At the vdW-DF-cx level, Al<sub>3</sub>As<sub>2</sub>Se in P-3m1 shows a volume per atom of 19.1 Å^3/atom.
At the DFT-HSE06 level, chalcopyrite CuGaTe<sub>2</sub> (uniaxially strained by -0.5% along [110]) shows a volume per atom of 27.6 Å^3/atom.
As measured, unstrained In2S3 (R-3c) has a volume of 21.83 Å³/atom (diffraction). At the DFT-PBEsol level, In2S3 in R-3c (+1% uniaxial strain along [11-20]) shows a volume per atom of 22.0 Å^3/atom.
When BaBiO3 (C2/m) at ambient pressure is measured, the volume is 16.42 Å³/atom (diffraction). At the DFT-r2SCAN level, BaBiO<sub>3</sub> in Pm-3m (at p = 2 GPa) shows a volume per atom of 16.5 Å^3/atom.